According to DFT (r2SCAN), strontium digallide in P6/mmm, No. 191 has a volume of 25.7 Å³ per atom.
At the r2SCAN+D4 level, Cd2SCl2 in P3m1, No. 156 shows a volume of 24.9 Å³ per atom.
According to r2SCAN+rVV10, KMg2InP in P4/nmm, No. 129 has a volume of 23.7 Å³ per atom.
At the DFT (r2SCAN) level, CaGeB in P-6m2, No. 187 shows a volume of 16.6 Å³ per atom.
According to DFT (PBEsol), ThNiAl in P-62m, No. 189 has a volume of 18.8 Å³ per atom.
At the r2SCAN+rVV10 level, Cu2BeI4 in I-42m, No. 121 shows a volume of 28.8 Å³ per atom.
At the rev-vdW-DF2 level, YSBr in Pmmn, No. 59 shows a volume of 29.4 Å³ per atom.
According to r2SCAN+rVV10, HgSeO2F in P-1, No. 2 has a volume of 18.9 Å³ per atom.
According to DFT (r2SCAN), K2CuInP2 in Ibam has a volume of 23.7 Å³ per atom.
According to r2SCAN+D4, AgHF2 in P4/mmm has a volume of 11.6 Å³ per atom.
According to r2SCAN+rVV10, ThIr3 in R-3m has a volume of 18.1 Å³ per atom.
At the DFT (r2SCAN) level, TlBiTi2O6 in R3m, No. 160 shows a volume of 13.0 Å³ per atom.
At the rev-vdW-DF2 level, scandium oxysulphide in P6_3/mmc, No. 194 shows a volume of 13.5 Å³ per atom. Experiment gives it a volume of 13.43 Å³/atom (diffraction).
According to r2SCAN+rVV10, CuHg2S2I in Cmc2_1, No. 36 has a volume of 25.9 Å³ per atom.
According to r2SCAN+rVV10, LiAgBr2 in Pmc2_1, No. 26 has a volume of 26.8 Å³ per atom.
According to r2SCAN+rVV10, BiPoI in P-3m1, No. 164 has a volume of 39.5 Å³ per atom.